Computed values

Q: What does HSE06 give for Ti3MoSi2 (Fmm2, #42) (-1% uniaxial strain along [010])?
A: The atomic volume is 14.8 Å^3/atom.

Q: What does r²SCAN+SOC give for In6PSb5 (C222, #21) (at 2 GPa)?
A: The atomic volume is 32.1 Å^3/atom.

Q: What does r²SCAN give for Zn2SiO4-III (Pnma) (-0.5% biaxial strain in the (010) plane)?
A: The atomic volume is 12.3 Å^3/atom.
In the lab, unstrained Zn2SiO4 (R-3) shows a volume of 12.42 Å³/atom (diffraction).

Task: estimate the r²SCAN result for chalcopyrite-type ZnGeP2.
Answer: atomic volume 19.9 Å^3/atom
Experimentally, it has a volume of 20.05 Å³/atom (diffraction).